Calculated properties

We ran r²SCAN on tetragonal PbTiO2Te (P4/mmm, No. 123) (remark: without LO-TO splitting) and found that its top optical phonon is 346 cm⁻¹.
When a two-dimensional crystal of Hf4Se3S5 (-2.4% biaxial strain in its plane) is calculated with PBEsol, the ionization potential is 5.60 eV.
When tetragonal Hf5CrN6 (P4/mmm, No. 123) (on the lattice of Hf5TiN6) is calculated with PBE, the calculated band gap is 0.00 eV.
We ran r²SCAN on trigonal CaMg2Bi2 (P-3m1, No. 164) and found that its volume is 30.1 Å³ per atom. As measured, CaMg2Bi2 (P-3m1) has a volume of 29.57 Å³/atom (173 K, diffraction).
We ran PBE on monoclinic Co2Ni2GeSi3 (Pm, No. 6) and found that its shortest distance from Si to its first shell of neighbours is 2.270 Å and its longest distance from Si to its first shell of neighbours is 2.691 Å.
We ran PBE on orthorhombic Ti2PtPdSi2 (Pmn21, No. 31) (+2.4% uniaxial strain along [001], other dimensions held) and found that its energy relative to the unstrained cell is 8.109 meV/atom and its uniaxial stress, positive in tension is 7.211 GPa.
We ran PBEsol on orthorhombic W2CrO9 (Cmmm, No. 65) and found that its volume is 14.3 Å³ per atom.
We ran PBEsol on trigonal CdZnS2 (P3m1, No. 156) (-1.2% uniaxial strain along [1-100]) and found that its lattice constant a is 3.902 Å, its lattice constant c is 6.534 Å, its density is 4.622 g/cm³, its mean distance to the nearest neighbour is 2.367 Å, its shortest distance from Zn to its first shell of neighbours is 2.313 Å and its longest distance from Zn to its first shell of neighbours is 2.375 Å.
We ran LDA on MoNi3 (Pmmn) (+0.75% shear strain between [010] and [001]) and found that its density of states within about 0.2 eV of the Fermi level is 0.778 states/eV per atom.
When hexagonal RhPb (P63/mmc, No. 194) (on the lattice of RhSn) is calculated with PBE, the lowest optical phonon at the zone centre (negative if imaginary) is 117.4 cm⁻¹.
When AgCuO (Cmcm) is calculated with GLLB-SC, the mean electron mass is 2.02 electron masses.
We ran PBE on orthorhombic cadmium selenate (CdSeO4) (Cmcm, No. 63) (+0.75% uniaxial strain along [100]) and found that its mean electron mass is 0.35 electron masses.
We ran r²SCAN on cubic pyrochlore yttrium digermanate (+2.4% uniaxial strain along [111], other dimensions held) and found that its hole mass (harmonic mean over directions) is 1.633 m_e, its energy relative to the unstrained cell is 6.563 meV/atom and its uniaxial stress, positive in tension is 8.166 GPa.
When cubic Ti4Co7Ge6 (Im-3m, No. 229) (at 4.5 GPa) is calculated with PBE, the density of states within about 0.4 eV of the Fermi level is 0.641 states/eV per atom.
When monoclinic HfZr2Ti3N6 (C2/m, No. 12) (-0.5% biaxial strain in the (001) plane) is calculated with r²SCAN, the lattice constant a is 9.846 Å, the lattice constant b is 4.409 Å, the lattice constant c is 6.273 Å, the density is 7.559 g/cm³, the mean distance to the nearest neighbour is 2.190 Å and the shortest distance from N to its first shell of neighbours is 2.175 Å.
When trigonal InGaP2 (P3m1, No. 156) (-1.6% uniaxial strain along [0001]) is calculated with GFN1-xTB (tight binding), the volume is 24.0 Å³ per atom.
When Mn2AlO4 (Imma) (+1.5% biaxial strain in the (001) plane) is calculated with PBE (remark: doubtful: differences from other cells or methods may come from unequal k-meshes, smearings or other settings), the largest spin moment on one atom is 3.563 μB.
We ran PBE on orthorhombic vanadium(V) sulfide (V2S5) (Cmmm, No. 65) (started as P2/m) and found that its volume is 22.1 Å³ per atom.
We ran r²SCAN on a two-dimensional crystal of Hf4TiSe10 and found that its lattice constant a is 3.735 Å, its lattice constant b is 32.27 Å, its mean distance to the nearest neighbour is 2.634 Å, its height between the outermost atoms is 3.152 Å, its shortest distance from Hf to its first shell of neighbours is 2.640 Å and its longest distance from Hf to its first shell of neighbours is 2.679 Å.
When wurtzite beryllium monosulfide is calculated with PBEsol, the density is 2.402 g/cm³, the mean distance to the nearest neighbour is 2.095 Å, the lattice constant a is 3.414 Å, the lattice constant c is 5.628 Å and the mean distance from the S site to its 4 nearest neighbours is 2.097 Å. Experimentally, BeS (ZnS type, F-43m) has a density of 2.36 g/cm³.
We ran LDA on cubic AlLaO3 (+2% uniaxial strain along [110]) and found that its calculated band gap is 3.26 eV. As measured, unstrained AlLaO3 (perovskite, R-3c) has a band gap of 5.6 eV.
When Cd8Se3Te5 (Pm) (Pm order with 33% unlike pairs) is calculated with r²SCAN, the calculated band gap is 0.72 eV.
We ran TPSS on W3MoSe8 (Imm2) (-0.75% biaxial strain in the (010) plane) and found that its hole mass (harmonic mean over directions) is 0.903 m_e.
When GaInO3 (R3c) (+3% biaxial strain in the (0001) plane) is calculated with optB88-vdW, the mean electron mass is 0.14 electron masses.
We ran PBEsol on cubic cobalt monoaluminide (CoAl) (P213, No. 198) (+4.5% biaxial strain in the (111) plane) (remark: doubtful) and found that its energy relative to the unstrained cell is 40.77 meV/atom.
We ran HSE06@PBE on monoclinic MgCd2ZnO4 (Cm, No. 8) and found that its calculated smallest direct gap is 1.852 eV.
When zinc blende SiGe (+1% biaxial strain in the (001) plane) is calculated with r²SCAN, the volume is 21.6 Å³ per atom.
When monoclinic Sn2GeSi (Cm, No. 8) (-0.8% uniaxial strain along [100]) is calculated with LDA, the density of states within about 0.4 eV of the Fermi level is 0.067 states/eV per atom.
When tetragonal Sr2ScNbO6 (P4/mmm, No. 123) is calculated with MACE-MPA-0 (machine-learned potential) (remark: without LO-TO splitting), the top optical phonon is 759 cm⁻¹.
When orthorhombic Pt3NiSi4 (Cmc21, No. 36) (-3% biaxial strain in the (001) plane, other dimensions held) is calculated with PBEsol, the density of states within about 0.4 eV of the Fermi level is 0.244 states/eV per atom and the mean in-plane stress, positive in tension is -15.93 GPa.
We ran PBE+D3(BJ) on CdI2-type titanium(IV) telluride (+3% biaxial strain in the (0001) plane, other dimensions held) and found that its mean distance to the nearest neighbour is 2.775 Å, its shortest distance from Te to its first shell of neighbours is 2.775 Å and its longest distance from Te to its first shell of neighbours is 2.775 Å.
We ran r²SCAN on Mg2GeSiO6 (Cc) (+3.6% uniaxial strain along [010], other dimensions held) and found that its mean distance to the nearest neighbour is 1.749 Å, its shortest distance from Si to its first shell of neighbours is 1.616 Å and its longest distance from Si to its first shell of neighbours is 1.660 Å.